Q: What does PBEsol give for Au2SbCl [R3m]?
A: The density ρ is 8.977 g cm⁻³, the mean nearest-neighbour distance is 2.480 angstrom, the lattice constant a is 3.830 angstrom, the cell length c is 24.08 angstrom and the average of the 4 shortest interatomic distances from the Sb site is 2.611 angstrom.

Task: estimate the revPBE result for Ba2ZrTiO6 [P4/mmm] (uniaxially strained by +1.5% along [110], zero transverse strain).
Answer: theoretical band gap 1.8 eV
Experiment gives unstrained Ba2ZrTiO6 (alloy, Pm-3m) a band gap of 3.3 eV (diffuse reflectance).

Task: estimate the B3LYP result for InGaPSb [R3m].
Answer: theoretical band gap 0.0 eV

Task: estimate the PBE result for ZrRuNiSi2 [I-4m2].
Answer: lattice constant a 3.836 angstrom, cell length c 9.988 angstrom, density ρ 6.939 g cm⁻³ and mean nearest-neighbour distance 2.457 angstrom

Q: What does PBEsol give for Cs2CdS2O6 [R-3m] (at 6 GPa)?
A: The lattice constant a is 5.522 angstrom, the cell length c is 19.40 angstrom, the density ρ is 5.234 g cm⁻³, the mean nearest-neighbour distance is 1.875 angstrom, the shortest O nearest-neighbour distance is 1.545 angstrom and the distance from O to its farthest first-shell neighbor is 1.545 angstrom.

Q: What does GFN1-xTB (tight binding) give for In3Ga3Al2N8 [Cm] (biaxially strained by +1.5% in the (100) plane)?
A: The cell volume per atom is 15 Å³/atom.

Q: What does PBE give for CaGa2 [R-3m]?
A: The DOS at the Fermi level is 0.616 states/eV per atom.

Q: What does PBEsol give for rhombohedral Sb?
A: The cell volume per atom is 30 Å³/atom.
In experiments on it, the volume is 30.14 Å³/atom (diffraction).

Task: estimate the PBEsol result for KAg2PS4 [I-42m] (biaxially strained by +2% in the (100) plane).
Answer: effective mass of electrons 0.23 mₑ

Q: What does SevenNet-0 (machine-learned potential) give for Na2H3CO4F [P21/m] (+2% biaxial strain in the (010) plane)?
A: The strain-induced change in total energy is 2.292 meV atom⁻¹ and the avg. in-plane stress (+ = tension) is 1.711 GPa.

Q: What does PBE give for InSn [Cmme] (biaxially strained by -4.5% in the (100) plane)?
A: The lattice constant a is 4.979 angstrom, the b lattice parameter is 4.428 angstrom, the cell length c is 10.08 angstrom, the density ρ is 6.979 g cm⁻³, the mean nearest-neighbour distance is 3.332 angstrom and the shortest In nearest-neighbour distance is 3.332 angstrom.

Task: estimate the MACE-MPA-0 (machine-learned potential) result for PtCd4 [P4/nbm].
Answer: lowest zone-centre optic mode frequency (negative when imaginary) 32.84 cm⁻¹

Q: What does RPBE+D3 give for Bi2Sb2Se3Te3 [Cm] (-3% uniaxial strain along [010]) (remark: doubtful: the gap is so narrow that the bands may be crossed or inverted)?
A: The theoretical band gap is 0.1 eV.

Task: estimate the PBEsol result for LaNbO4 [Cmmm].
Answer: theoretical band gap 2.0 eV
Experiment gives LaNbO4 (C2/c) an optical gap of 4.35 eV (from a fit that allows for excitons, at an unstated temperature, by diffuse reflectance, on a powder).

Task: estimate the r2SCAN result for RuGe [Pm-3m].
Answer: compression modulus 240 GPa

Task: estimate the MS2 result for Li2PbSbBi [P4mm].
Answer: density of states within about 0.2 eV of the Fermi energy 0.425 states/eV per atom

Task: estimate the SevenNet-0 (machine-learned potential) result for HfZr2N3 [P-3m1] (biaxially strained by -1% in the (0001) plane).
Answer: cell volume per atom 12 Å³/atom

Q: What does SCAN give for Ge3Si [P-6m2] ([0001] axis strained uniaxially by -1%)?
A: The theoretical band gap is 0.2 eV.

Q: What does optB88-vdW give for delta3-MoN?
A: The cell volume per atom is 10 Å³/atom.
Measurements on it find a volume of 10.01 Å³/atom (diffraction).

Task: estimate the PBEsol result for InAlN2 [P3m1] (+1.5% uniaxial strain along [0001]).
Answer: mean ε_trans -0.391 %

Q: What does PBE give for Li2TaSbO6 [R-3]?
A: The cell volume per atom is 11 Å³/atom.

Q: What does CHGNet 0.3.0 (machine-learned potential) give for layered Li2MnO3 [C2/m] (-0.8% uniaxial strain along [010])?
A: The cell volume per atom is 9 Å³/atom.
Measurements on unstrained Li2MnO3 (C2/m) find a volume of 8.32 Å³/atom (diffraction).

Q: What does revPBE give for CuInPI [I212121] (remark: doubtful: the differences between the cells may be largely numerical noise or rounding)?
A: The effective mass of electrons is 0.07 mₑ.

Task: estimate the WC result for Sn4As [I4/mmm] (at the lattice parameters of Bi4As).
Answer: theoretical band gap 0.0 eV

Q: What does PBE+D4 give for BaHg [Pm-3m] (biaxially strained by -1% in the (001) plane) (remark: without LO-TO splitting)?
A: The top zone-centre optical mode is 76 cm⁻¹.

Task: estimate the SevenNet-0 (machine-learned potential) result for KVOTe [Pmm2] (remark: doubtful: it relaxed to a cell whose proportions differ from the given one's by over 8%).
Answer: cell volume per atom 28 Å³/atom

Q: What does PBEsol give for SnGeSi2O8 [Imm2] (uniaxially strained by +1.5% along [010], zero transverse strain)?
A: The reciprocal of the direction-averaged inverse hole effective mass is 1.370 mₑ, the strain-induced change in total energy is 2.700 meV atom⁻¹ and the σ (uniaxial, tension positive) is 6.429 GPa.

Q: What does PBEsol give for GaAl2 [I4/mmm]?
A: The lattice constant a is 2.887 angstrom, the cell length c is 11.85 angstrom, the density ρ is 4.158 g cm⁻³, the mean nearest-neighbour distance is 2.834 angstrom, the shortest Ga nearest-neighbour distance is 2.848 angstrom and the distance from Ga to its farthest first-shell neighbor is 2.887 angstrom.

Q: What does PBEsol give for CoCu3 [Cmmm] (biaxially strained by +1.5% in the (001) plane)?
A: The maximum site-projected spin moment is 1.351 μB, the strain-induced change in total energy is 4.916 meV atom⁻¹ and the avg. in-plane stress (+ = tension) is 4.835 GPa.

Task: estimate the PET-OMat-S (machine-learned potential) result for HfZr2NbO8 [P-4m2].
Answer: compression modulus 166 GPa

Q: What does PBEsol give for YbH2 [Pnma] ([100] axis strained uniaxially by -1%)?
A: The cell length c is 6.568 angstrom, the density ρ is 9.115 g cm⁻³, the mean nearest-neighbour distance is 2.232 angstrom, the shortest Yb nearest-neighbour distance is 2.171 angstrom, the distance from Yb to its farthest first-shell neighbor is 2.494 angstrom and the mean ε_trans is 0.176 %.
Experiment gives YbH2 (Pnma) a = 5.871, b = 3.561, c = 6.763 Å (diffraction, on the paper's own axes). Experiment gives unstrained YbH2 (orthorhombic, Pnma) a density of 8.09 g/cm³.

Task: estimate the PBEsol result for Ge2ZrSnO6 [R3m] (+2% biaxial strain in the (10-10) plane, other dimensions held).
Answer: effective mass of electrons 0.79 mₑ